Calculated properties

At the PET-MAD-S 1.6 (machine-learned potential) level, a neutral v(W) center in Al5W [P6322] (36-atom supercell, Al-rich conditions) shows a ΔEf of 1.47 eV.

At the PBE level, an Ag(In) center (next to 9 Ta) in In5Ta6 [P63/mmc] (1 of 20 replaced) shows an a-axis lattice constant of 9.447 Å, a c-axis lattice parameter of 5.707 Å, an average bond length at the dopant site (9 nearest neighbors) of 2.978 Å and a relative change in mean atomic volume of -0.260 %.

At the r²SCAN level, AgAl2Ni [P2/m] shows a theoretical VBM–CBM gap of 0.00 eV.

At the PBE level, the (110) FeGaMnPt surface [F-43m] (t_film = 6.3 Å) shows a specific surface energy of 1.61 J/m^2.

At the LDA level, ordered W0.5Mo0.5O3 [Pm] shows a theoretical VBM–CBM gap of 1.36 eV.

At the PBE level, CuPt-ordered GaP0.5As0.5 shows a theoretical VBM–CBM gap of 0.43 eV. In the lab, GaP0.5As0.5 (alloy, F-43m) shows a band gap of 2.0 eV (300 K).

At the LDA+U level, ZrTi3O8 [C222] shows an average volume per atom of 12.1 Å3/atom.

According to rSCAN, Hg8S3Te6Zn [P31m] (remark: doubtful: it includes the strain energy of another functional's geometry) has a formation energy referenced to the P3m1 phases of Hg3STe2 and Zn3STe2 of 8.015 meV atom⁻¹.

According to LDA, Hf3Rh3Si2Ge [P-6] has a density of states within about 0.4 eV of the Fermi energy of 0.582 states/eV per atom.

According to PBEsol, the (10-10) SeSn3Te2 surface [P-3m1] (t_film = 15.1 Å) has a mean nearest-neighbour distance of 2.938 Å, a slab thickness between the outermost nuclei of 14.01 Å and a shortest interatomic distance of 2.788 Å.

At the PBEsol level, the (001) Co2Fe2Mn surface [C2/m] (t_film = 8.9 Å) shows a mean nearest-neighbour distance of 2.367 Å, a slab thickness between the outermost nuclei of 7.741 Å and a shortest interatomic distance of 2.311 Å.

At the SevenNet-0 (machine-learned potential) level, WC-type molybdenum mononitride [P-6m2] shows an enthalpy of formation of -0.42 eV/atom. Experiment gives MoN (phase not stated) a formation enthalpy of -17 kcal/mol.

According to MACE-MPA-0 (machine-learned potential), B1 barium oxide has an enthalpy of formation of -2.59 eV/atom. Measurements on BaO (Fm-3m) find a formation enthalpy of -558 kJ/mol (298 K).

At the r2SCAN+rVV10 level, HfSSe [P21/m] shows a theoretical largest eigenvalue gap in the neighborhood of the Fermi level of 1.023 eV and a theoretical E_gap (HOMO-LUMO) of 1.023 eV.

According to GLLB-SC, the (110) tetragonal silicon disulfide surface [I-42d] (t_film = 8.0 Å) has a theoretical Eg (direct) of 4.535 eV.

At the LDA level, As2BGa [P-4m2] shows a theoretical VBM–CBM gap of 0.26 eV.

According to PBEsol, a neutral v(Sb) center in Au5Sb [R32] (24 atoms/cell) has a density of states within about 0.4 eV of the Fermi energy of 0.330 states/eV per atom.

According to SCAN, a sheet of MoSSe [P3m1] (1L) (remark: doubtful) has an IP of 5.45 eV.

According to r²SCAN, InO3Sc [R3c] has an effective mass of electrons of 0.40 m_0.

According to r²SCAN, the (11-20) BaC2MgO6 surface [R-3m] (t_film = 10.2 Å) has a theoretical Eg (direct) of 4.470 eV.

At the HSEsol level, a neutral v(Ga) center in GaIn2N4Y [Cm] (32 atoms/cell) (remark: doubtful) shows a theoretical largest eigenvalue gap in the neighborhood of the Fermi level of 1.044 eV.

According to HSE06@PBE, the (001) surface plane of wulfenite (lead molybdate) [I41/a] (t_film = 12.0 Å) has an electron affinity of 3.92 eV.

At the LAK level, As2Ba3P3Pd6Sb [Cm] shows a density of states within about 0.4 eV of the Fermi energy of 0.324 states/eV per atom.

According to PBEsol, the (001) surface of monoclinic ZrO2 [P21/c] (10.4 Å film) has an IP of 7.07 eV.

According to PET-OMat-S (machine-learned potential), rock-salt ScS [Fm-3m] has an enthalpy of formation of -1.87 eV/atom. As measured, it has a formation enthalpy of -413 kJ/mol (NaCl type, 298 K).

At the PBE level, ordered In0.25Al0.75P [Cm] shows a crystallographic density Dx of 3.000 g/cc, a mean nearest-neighbour distance of 2.402 Å, an a-axis lattice constant of 14.71 Å, a lattice parameter b of 3.960 Å, a c-axis lattice parameter of 6.862 Å and a lattice parameter β (conventional cell) of 117.7 degrees.

At the PBEsol level, a neutral v(Si) center (site 6 of 6) in NiSi8Ti7 [Cm] (supercell size: 32 atoms, reference: pure elements) (remark: doubtful: it includes the strain energy of another functional's geometry) shows a ΔEf of 2.58 eV.

According to LDA, copper indium telluride [I-42d] has an a-axis lattice constant of 6.099 Å, a c-axis lattice parameter of 12.22 Å, a crystallographic density Dx of 6.337 g/cc, a mean nearest-neighbour distance of 2.583 Å and a shortest interatomic distance of 2.518 Å. In experiments on it, a = 6.17 Å (298 K) and the density is 6.1 g/cm³ (chalcopyrite).

At the PBE+D4 level, BaSr2Cl6 [P-6] shows an effective mass of electrons of 0.56 m_0.

According to PBE, the (010) PdPtTe2 surface [P21/m] (t_film = 8.0 Å) has a density of states within about 0.2 eV of the Fermi energy of 0.415 states/eV per atom.

According to HSE06@PBE, a sheet of Ga2SeS [P3m1] (1 layer) (remark: doubtful) has an IP of 6.71 eV.

According to PBE, a neutral Al(i) center in Al12Mo [Im-3] (26-atom supercell, Mo-rich conditions) (remark: doubtful) has a ΔEf of 2.21 eV.